Simulation summary

Experiment gives Sc2Si2O7 (C2/m) a density of 3.3 g/cm³ (thortveitite). With r2SCAN meta-GGA, we obtain for thortveitite (scandium disilicate) a D_calc of 3.39 g/cm^3, an energy above the lowest-energy combination of other phases of -31 meV atom⁻¹ and an energy of cohesion of 6.83 eV atom⁻¹.

With r2SCAN meta-GGA, we obtain for Ca2B [R-3m, rhombohedral] (NSP calculation) a volume of 29.7 Å^3/atom.

Calculations on Zr3GeO8 [I-42m, tetragonal] with HSE06 hybrid DFT yield a calculated direct gap E_g^dir of 5.95 eV.

Experiment gives KTaO3 (Pm-3m) a band gap of 3.5 eV (powder, diffuse reflectance). With HSE06 hybrid DFT, we obtain for perovskite KTO a calculated band gap of 3.58 eV.

With r2SCAN meta-GGA, we obtain for TiNi2Cu [Pmmn] an electrical resistivity due to phonon scattering at 300 K in the direction of highest conductivity (r²SCAN plus any spin-orbit coupling correction) of 10.40 μΩ·cm.

With Boltzmann equation in r²SCAN+U, we obtain for Cu2MoO5 [C2/m, monoclinic] (remark: without scattering by spins) a κ_lat anisotropy ratio (max/min) at 300 K from BTE calculations using r2SCAN with a Hubbard U correction of 2.86, a κ_lat along the lowest-conductivity axis (T = 300 K, BTE, r²SCAN+U) of 1.17 W/m·K and a mean phonon thermal conductivity κ_ph at 300 K calculated using r2SCAN with a Hubbard U correction of 2.00 W/m·K.

With r2SCAN meta-GGA, we obtain for SrPd2Ga2 (1 0 0) [P4/nmm, tetragonal] an E_surf of 0.97 J m⁻².

Measurements on LiGaSe2 (Pna21) find a density of 4.24 g/cm³ (single crystal, calculated from X-ray cell). Calculations on chalcopyrite LGSe with r2SCAN meta-GGA yield a D_calc of 4.17 g/cm^3, an energy above the lowest-energy combination of other phases of -83 meV atom⁻¹ and an energy of cohesion of 3.43 eV atom⁻¹.

Calculations on Mn3Cr2Ge3O12 garnet with r²SCAN+U yield an E_f of -2.09 eV atom⁻¹.

Calculations on argutite (germania) with strained cells' levels (r²SCAN, without spin-orbit coupling) yield a deformation potential constant for holes of 0.4 eV.

With r2SCAN meta-GGA, we obtain for Y4Ge3 [I-43d, cubic] a net magnetic moment μ of 0.00 μB/atom.

With r2SCAN meta-GGA, we obtain for CuGaSnS4 (2 1 1) [I-4, tetragonal] (remark: may be polar) an E_surf of 0.59 J m⁻².

In the lab, SiC (P63mc) shows a density of 3.2 g/cm³ (2H wurtzite, single crystal, X-ray density, X-ray diffraction). In the lab, SiC (β (cubic), F-43m) shows a cohesive energy of 6.34 eV per atom. Calculations on 2H-SiC [P63mc] with r2SCAN meta-GGA yield a D_calc of 3.22 g/cm^3, an energy above the lowest-energy combination of other phases of -295 meV atom⁻¹ and an energy of cohesion of 6.44 eV atom⁻¹.

With r²SCAN+rVV10, we obtain for CaB2C6 [Fmm2, orthorhombic] an E_f of -0.20 eV atom⁻¹.

Calculations on Mg2Ag5 [C2/c, monoclinic] with r2SCAN meta-GGA yield an e-ph-limited resistivity at 300 K, minimised over current direction of 3.88 μΩ·cm.

With Boltzmann equation in PBEsol, we obtain for ordered Mg0.5Zn0.5O [P3m1, trigonal] (temperature: 300) an average phonon thermal conductivity at 300 K from Boltzmann transport with the PBEsol functional of 41.89 W/m·K, a phonon thermal conductivity κ_ph in the direction where it is lowest, from the Boltzmann equation with the PBEsol functional at 300 K of 32.31 W/m·K, a lattice thermal conductivity anisotropy κ_max/κ_min at 300 K (PBEsol, BTE) of 1.44, a mean relative phonon linewidth at 300 K (BTE, PBEsol) of 0.90 % and a fraction of lattice thermal conductivity due to wave-like tunneling at 300 K from the Boltzmann transport equation with PBEsol of 0.00 %.